With r2SCAN, we obtain for Al1 Ba3 O5 (space group I4/mcm, no. 140) a cell volume per atom of 16.9 Å3/atom. Calculations on α-quartz GeO2 with r2SCAN yield a cell volume per atom of 13.6 Å3/atom. In the lab, GeO2 (P3121) shows a volume of 13.53 Å³/atom (diffraction). With r2SCAN+rVV10, we obtain for cubic SrSnO3 (space group Pm-3m, no. 221) a cell volume per atom of 13.3 Å3/atom. When SrSnO3 (Pnma) is measured, the volume is 13.13 Å³/atom (diffraction). Calculations on Zn2C8O8N12H20BrCl3 (space group P1) with HSE06+D3 yield a cell volume per atom of 10.4 Å3/atom. With r2SCAN, we obtain for La2 Mg1 Si2 (space group P4/mbm, no. 127) a cell volume per atom of 25.5 Å3/atom. Calculations on Mn13Al4Sb2Si2O28 (space group C2/m) with r2SCAN+U yield a cell volume per atom of 11.7 Å3/atom. Measurements on it find a volume of 11.74 Å³/atom (diffraction). Calculations on Bi1 Mn1 Pd6 (space group P4/mmm, no. 123) with r2SCAN+rVV10 yield a cell volume per atom of 15.8 Å3/atom. With r2SCAN, we obtain for Cu1 Ga1 Mg2 S4 (space group I-42m, no. 121) a cell volume per atom of 20.6 Å3/atom. With r2SCAN+rVV10, we obtain for Ba1 O6 Pb2 Sr1 (space group Pmc2_1, no. 26) a cell volume per atom of 15.1 Å3/atom. With r2SCAN, we obtain for Sc5Pt2Bi (space group I4/mcm) a cell volume per atom of 21.6 Å3/atom. Calculations on BiSn16(BF4)7F28 (space group Cm) (no spin) with r2SCAN+rVV10 yield a cell volume per atom of 15.4 Å3/atom. Calculations on lithium niobate-type ZnGeO3 with r2SCAN yield a cell volume per atom of 9.5 Å3/atom.